First-principles data

Calculations on ordered Sn0.5Si0.5O2 (Cmmm) with MACE-MPA-0 (machine-learned potential) yield an average volume per atom of 10.2 A^3/atom.
With PET-MAD-S 1.6 (machine-learned potential), we obtain for In4ScAlAs2N4 (P3m1) an average volume per atom of 18.0 A^3/atom.
Calculations on rhombohedral Bi (R-3m) with LDA yield an average volume per atom of 34.0 A^3/atom. Measurements on Bi (R-3m) find a volume of 34.99 Å³/atom (4 K, diffraction).
With PET-OMAD-S (machine-learned potential), we obtain for In2GaAsP2 (P4mm) an average volume per atom of 20.7 A^3/atom.
With LDA, we obtain for RbScO2 (R-3m) an average volume per atom of 13.8 A^3/atom. In the lab, RbScO2 (P63/mmc) shows a volume of 14.63 Å³/atom (diffraction).
With PBEsol, we obtain for MoPt2 (Immm) an average volume per atom of 14.9 A^3/atom. Experimentally, it has a volume of 14.77 Å³/atom (diffraction).
With Stillinger-Weber (force field), we obtain for cubic CdSe (F-43m) an average volume per atom of 27.7 A^3/atom. In experiments on CdSe (P63mc), the volume is 28.05 Å³/atom (diffraction).
With PBEsol, we obtain for VW3Ge2Si6 (C2/m) an average volume per atom of 13.6 A^3/atom.
Calculations on Ga4PN3 (P-43m) with PET-OMAD-S (machine-learned potential) yield an average volume per atom of 13.3 A^3/atom.
With SevenNet-l3i5 (machine-learned potential), we obtain for Ba2ScGaO4F2 (I4/mmm) an average volume per atom of 14.1 A^3/atom.
Calculations on ScF3 (R-3c) with r2SCAN yield an average volume per atom of 16.3 A^3/atom. Experimentally, ScF3 (Pm-3m) has a volume of 16.15 Å³/atom (300 K, diffraction).
With PBEsol, we obtain for In3GaTe2Se2 (C2) an average volume per atom of 27.6 A^3/atom.